DFT results

Crystal, Symmetry, Method, Remark, Result, expt.
LaScO₃, "P3m1, trigonal", MACE-MPA-0+D3(BJ) (machine-learned potential), doubtful: the cell is unstable against strain in DFT, elastic constant C11 157.1 GPa; elastic constant C12 149.6 GPa; elastic constant C13 78.46 GPa; elastic constant C33 146.2 GPa; elastic constant C44 55.55 GPa, -
YbIn₂Sb₂, "P-3m1, trigonal", r²SCAN, doubtful: the cell is unstable against strain in DFT, elastic constant C11 28.63 GPa; elastic constant C12 51.67 GPa; elastic constant C13 21.81 GPa; elastic constant C33 47.06 GPa; elastic constant C44 -552.2 GPa, -
Pt, -, GFN1-xTB (tight binding), -, elastic constant C11 198.3 GPa; elastic constant C12 191.1 GPa; elastic constant C44 -24.12 GPa, "C11 = 347 GPa (cubic, single crystal, 298 K), C12 = 250.7 GPa (fcc, 298 K), C44 = 73.4 GPa (single crystal, 300 K, inelastic X-ray scattering)"
Na₂InBC₂, "P-6m2, hexagonal", PET-MAD-S 1.6 (machine-learned potential), -, elastic constant C11 35.84 GPa; elastic constant C12 308.7 GPa; elastic constant C13 11.13 GPa; elastic constant C33 89.86 GPa; elastic constant C44 26.03 GPa, -
GaSn₂, "Fm-3m, cubic", r²SCAN, -, elastic constant C11 54.00 GPa; elastic constant C12 45.84 GPa; elastic constant C44 -9.09 GPa, -
LaB2, I4/mmm, GGA-PBE, doubtful: the cell is unstable against strain in DFT, elastic constant C11 124.4 GPa; elastic constant C12 43.67 GPa; elastic constant C13 14.73 GPa; elastic constant C33 169.6 GPa; elastic constant C44 -28.24 GPa, -
Ni, Fm-3m, GGA-PBE, -, elastic constant C11 273.5 GPa; elastic constant C12 155.0 GPa; elastic constant C44 130.0 GPa, "C11 = 250.8 GPa (10 MHz pulse-echo), C12 = 154.8 GPa (single crystal, 4 K, 10 MHz pulse-echo), C44 = 122 GPa (fcc, single crystal)"
TiGe, "F-43m, cubic", LDA, doubtful: the cell is unstable against strain in DFT, elastic constant C11 57.38 GPa; elastic constant C12 76.60 GPa; elastic constant C44 -20.11 GPa, -
body-centered cubic Ru, -, revPBE, doubtful: the cell is unstable against strain in DFT, elastic constant C11 48.10 GPa; elastic constant C12 382.8 GPa; elastic constant C44 172.6 GPa, -
AsFe2SbO6, R3m, MACE-MPA-0 (machine-learned potential), not the ground state, elastic constant C11 165.9 GPa; elastic constant C12 107.9 GPa; elastic constant C13 33.25 GPa; elastic constant C33 98.62 GPa; elastic constant C44 -13.96 GPa, -
Na₂SnWO₆, "R-3, rhombohedral", PET-OMAD-S (machine-learned potential), -, elastic constant C11 248.4 GPa; elastic constant C12 91.88 GPa; elastic constant C13 87.66 GPa; elastic constant C33 223.5 GPa; elastic constant C44 0.69 GPa, -
W, "Fm-3m, cubic", rev-vdW-DF2, doubtful: the cell is unstable against strain in DFT, elastic constant C11 72.96 GPa; elastic constant C12 416.3 GPa; elastic constant C44 -140.7 GPa, -
PtCu₂Al, "R-3m, rhombohedral", EAM (force field), -, elastic constant C11 195.0 GPa; elastic constant C12 105.6 GPa; elastic constant C13 78.18 GPa; elastic constant C33 230.5 GPa; elastic constant C44 19.91 GPa, -
CuGaSn, "I4mm, tetragonal", PET-OMat-S (machine-learned potential), -, elastic constant C11 76.21 GPa; elastic constant C12 51.32 GPa; elastic constant C13 46.86 GPa; elastic constant C33 74.34 GPa; elastic constant C44 -38.17 GPa, -
Ag₂CoSb, "Fm-3m, cubic", PET-OMat-S (machine-learned potential), not the ground state, elastic constant C11 53.67 GPa; elastic constant C12 91.11 GPa; elastic constant C44 21.67 GPa, -
ZnSnO₂, "P4mm, tetragonal", PBE+D3(BJ)+U, doubtful: the cell is unstable against strain in DFT, elastic constant C11 101.4 GPa; elastic constant C12 91.88 GPa; elastic constant C13 9.73 GPa; elastic constant C33 20.48 GPa; elastic constant C44 -5.16 GPa, -
LaLuO3, P3m1, SevenNet-l3i5+D3(BJ) (machine-learned potential), -, elastic constant C11 201.7 GPa; elastic constant C12 150.4 GPa; elastic constant C13 84.67 GPa; elastic constant C33 150.1 GPa; elastic constant C44 64.20 GPa, -
cuprite-type Ag2O, Pn-3m, LDA, -, elastic constant C11 104.6 GPa; elastic constant C12 103.4 GPa; elastic constant C44 -4.15 GPa, -
GaAlNSb, "P3m1, trigonal", GGA-PBE, doubtful: the cell is unstable against strain in DFT, elastic constant C11 133.2 GPa; elastic constant C12 76.13 GPa; elastic constant C13 11.16 GPa; elastic constant C33 51.37 GPa; elastic constant C44 -29.70 GPa, -
FeCoNi, "I4mm, tetragonal", SevenNet-l3i5 (machine-learned potential), -, elastic constant C11 232.9 GPa; elastic constant C12 252.4 GPa; elastic constant C13 222.5 GPa; elastic constant C33 333.5 GPa; elastic constant C44 144.8 GPa, -
Mg₂TlAl, "F-43m, cubic", PET-OMat-S (machine-learned potential), -, elastic constant C11 28.18 GPa; elastic constant C12 42.94 GPa; elastic constant C44 14.53 GPa, -
CdAg₂Sn, "F-43m, cubic", PET-OMat-S (machine-learned potential), -, elastic constant C11 42.06 GPa; elastic constant C12 66.16 GPa; elastic constant C44 10.64 GPa, -
bcc Au, -, CHGNet 0.3.0 (machine-learned potential), -, elastic constant C11 122.5 GPa; elastic constant C12 130.1 GPa; elastic constant C44 0.52 GPa, -
PbCdTe₂, "P3m1, trigonal", PET-OMat-S (machine-learned potential), -, elastic constant C11 33.80 GPa; elastic constant C12 18.84 GPa; elastic constant C13 20.41 GPa; elastic constant C33 40.25 GPa; elastic constant C44 -3.63 GPa, -